How well do first-principles methods describe rock-salt EuS?

Formation energy: calculated: DFT (LDA) -2.334 eV/atom; r2SCAN+rVV10 -2.493 eV/atom; DFT (r2SCAN) -2.456 eV/atom; BEEF-vdW -2.202 eV/atom; hybrid DFT (HSE06) -2.318 eV/atom; DFT (PBE) -2.181 eV/atom; PBE0 -2.337 eV/atom; vdW-DF2 -2.327 eV/atom; HSEsol -2.374 eV/atom; optB86b-vdW -2.312 eV/atom; revPBE+D3 -2.324 eV/atom; BEEF-vdW, with its ensemble's spread -2.202 eV/atom; DFT (PBEsol) -2.263 eV/atom; PET-OMat (a learned potential that was trained on PBE), at its own relaxed structure and not DFT's -2.17 eV/atom | expt.: -443.5 kJ/mol, or -2.298 eV/atom (formation enthalpy)
C11: calculated: hybrid DFT (HSE06) 121 GPa; RPBE 112 GPa; BLYP 110 GPa; DFT (PBEsol) 164 GPa; HSE06+D3 148 GPa; r2SCAN+rVV10 152 GPa; rev-vdW-DF2 155 GPa; DFT (r2SCAN) 141 GPa; DFT (LDA) 186 GPa; DFT (PBE) 134 GPa; r2SCAN0 130 GPa; PBE0 122 GPa; revPBE 117 GPa; optB86b-vdW 158 GPa | expt.: 130 GPa (ultrasonic velocity)
Net moment: calculated: vdW-DF2 3.495 μB/atom; DFT (LDA) 3.44 μB/atom; B3LYP 3.5 μB/atom; vdW-DF3-opt2 3.47 μB/atom; PBE0 3.5 μB/atom; DFT (PBEsol) 3.465 μB/atom; revPBE+D3 3.48 μB/atom; optB88-vdW 3.48 μB/atom; rVV10 3.47 μB/atom; DFT (PBE) 3.48 μB/atom; RPBE 3.5 μB/atom; DFT (r2SCAN) 3.5 μB/atom; hybrid DFT (HSE06) 3.5 μB/atom; TPSS 3.47 μB/atom | expt.: 3.4 μB (saturation moment per atom); 3.45 μB (saturation moment per atom); 3.48 μB (saturation moment per atom, NaCl type); 3.44 μB (saturation moment per atom, NaCl type, 0 K)
LO phonon: calculated: B3LYP 253 cm⁻¹; hybrid DFT (HSE06) 257 cm⁻¹; HSEsol 258 cm⁻¹; HSE06+D3 267 cm⁻¹ | expt.: 278 cm⁻¹ (cubic, 2 K, IR measurement); 266.5 cm⁻¹ (cubic, IR measurement); 266 cm⁻¹ (300 K)
C12: calculated: r2SCAN+rVV10 9.7 GPa; hybrid DFT (HSE06) 15.2 GPa; vdW-DF3-opt2 8.9 GPa; revPBE 11.2 GPa; DFT (LDA) 8.9 GPa; DFT (PBEsol) 8.9 GPa; vdW-DF-cx 8 GPa; B3LYP 17.2 GPa; DFT (PBE) 10.6 GPa; r2SCAN0 16.1 GPa; PBE0 15.4 GPa; optB88-vdW 10.5 GPa; revPBE+D3 2.8 GPa; DFT (r2SCAN) 11.2 GPa | expt.: 11 GPa (ultrasonic velocity)
TO phonon: calculated: r2SCANh 179 cm⁻¹; RPBE 175 cm⁻¹; r2SCAN+D4 201 cm⁻¹; PBE0 169 cm⁻¹; DFT (r2SCAN) 196 cm⁻¹; hybrid DFT (HSE06) 169 cm⁻¹; DFT (PBE) 196 cm⁻¹; r2SCAN0 175 cm⁻¹; DFT (LDA) 236 cm⁻¹; DFT (PBEsol) 221 cm⁻¹; HSE06+D3 190 cm⁻¹; revPBE+D3 220 cm⁻¹; rVV10 207 cm⁻¹; BLYP 170 cm⁻¹ | expt.: 178 cm⁻¹ (300 K); 186.5 cm⁻¹ (cubic, 2 K, IR measurement)
Curie-Weiss temperature: calculated: DFT (r2SCAN) 255 K; hybrid DFT (HSE06) 52 K | expt.: 19 K; 18.7 K
Static dielectric constant: calculated: HSEsol 14.8; B3LYP 14.4; hybrid DFT (HSE06) 13.9; HSE06+D3 14.1 | expt.: 11.1
Lattice constant a: calculated: rVV10 5.848 Å; vdW-DF2 6.018 Å; DFT (r2SCAN) 5.861 Å; DFT (PBEsol) 5.717 Å; DFT (LDA) 5.654 Å; optB86b-vdW 5.787 Å; r2SCAN0 5.977 Å; B3LYP 6.05 Å; vdW-DF3-opt2 5.781 Å; PBE0 5.974 Å; hybrid DFT (HSE06) 5.974 Å; DFT (PBE) 5.835 Å; HSE06+D3 5.859 Å; r2SCAN+rVV10 5.835 Å | expt.: 5.969 Å (rock salt (NaCl type), ceramic, powder X-ray diffraction); 5.96 Å (NaCl type); 5.968 Å (rocksalt, 298.15 K); 5.963 Å (powder XRD)
Electronic dielectric constant: calculated: HSEsol 7.13; B3LYP 5.6; HSE06+D3 7.15; hybrid DFT (HSE06) 5.97 | expt.: 4.9 (cubic); 4.7 (rocksalt, single crystal, 298 K, reflectivity); 5 (infrared reflectivity)